First-principles data

When Sr2AuAs (space group R3m) is calculated with evGW0@r²SCAN, the calculated smallest direct gap is 0.976 eV.
We ran GGA-PBEsol on LaHS₂ (space group P2₁/m) (under uniaxial strain of -1% in the [100] direction) and found that its calculated smallest direct gap is 2.267 eV.
We ran AM05 on ordered Mg₀.₆Zn₀.₄Te (space group I4̄m2) and found that its calculated smallest direct gap is 1.681 eV.
We ran LDA+U on GeSiO4 (space group Cmmm) and found that its calculated smallest direct gap is 3.227 eV.
We ran DD-PBE0+SOC on Y₃AgO₆ (space group P2/m) (at the lattice parameters of La₃AgO₆) and found that its calculated smallest direct gap is 2.377 eV.
We ran HSE on K₃InI₄ (space group I4/mmm) (under uniaxial strain of +1% in the [100] direction) and found that its calculated smallest direct gap is 2.885 eV.
We ran WC on SrSF₆ (space group C2) (at the lattice parameters of BaSF₆) and found that its calculated smallest direct gap is 4.409 eV.
When Zn₅S₃SeTe (space group R3m) (-1.5% equibiaxial strain in (101̄0)) is calculated with BLYP, the calculated smallest direct gap is 0.254 eV.
When ZnPb₂HgS₄ (space group P4̄2m) is calculated with WC, the calculated smallest direct gap is 1.079 eV.
When Ag₄CuNCl₂ (space group Immm) is calculated with r²SCAN+SOC (remark: doubtful: the gap is so narrow that the bands may be crossed or inverted), the calculated smallest direct gap is 1.490 eV.
When copper(I) tetracyanoborate (CuBC₄N₄) (space group P4̄3m) is calculated with HSE, the calculated smallest direct gap is 4.974 eV.
When ordered Sn₀.₂₅Si₀.₇₅ (space group Pmmn) (-2.25% equibiaxial strain in (010)) is calculated with HSE, the calculated smallest direct gap is 0.584 eV, the energy relative to the unstrained cell is 13.27 meV/atom and the mean in-plane stress, positive in tension is -4.122 GPa.
We ran DD-RSH-CAM on PbCd2ZnSe4 (space group Pm) (+2.4% biaxial strain in the (001) plane, other dimensions held) and found that its calculated smallest direct gap is 2.223 eV.
We ran M08-SO on hexagonal zinc telluride (space group P6₃mc) and found that its calculated smallest direct gap is 3.708 eV. Experimentally, ZnTe (P63mc) has a band gap of 2.3 eV (nanostructure, micro-photoluminescence of single nanowires at room temperature).
When LiCdPTe₄ (space group I4̄) is calculated with r²SCAN, the calculated smallest direct gap is 1.391 eV.
When anatase titanium dioxide (space group I4₁/amd) is calculated with WC, the calculated smallest direct gap is 2.438 eV. When it is measured, the smallest direct gap is 3.98 eV (anatase, experiment quoted from earlier work).
When ZrSi2C3 (space group P3m1) is calculated with HISS, the calculated smallest direct gap is 1.704 eV.
When Cs₂MgI₂Cl₂ (space group I4/mmm) is calculated with HISS, the calculated smallest direct gap is 5.058 eV.
We ran HISS+SOC on Rb₂Au₂HfS₄ (space group C222) and found that its calculated smallest direct gap is 2.567 eV and its hole mass (harmonic mean over directions) is 0.667 m_e.
When lithium potassium sulfate (KLiSO₄) (space group F4̄3m) is calculated with r²SCAN, the calculated smallest direct gap is 5.535 eV.
We ran LAK on AgCdSbO₄ (space group I4̄) (at the lattice parameters of AgZnSbO₄) and found that its calculated smallest direct gap is 0.723 eV.
We ran HSE on BaSr3SbBr5 (space group Imm2) (-1.6% biaxial strain in the (010) plane) and found that its calculated smallest direct gap is 1.995 eV.
When 1T-tin diselenide (under uniaxial strain of +1.5% in the [11̄00] direction) is calculated with QSGW, the calculated smallest direct gap is 1.972 eV. Measurements on unstrained SnSe2 (CdI2 type, P-3m1) find a smallest direct gap of 1.97 eV (single crystal, 77 K, allowed direct transitions, optical absorption edge).
When LiZnBiF₆ (space group P3) is calculated with r²SCAN, the calculated smallest direct gap is 5.725 eV.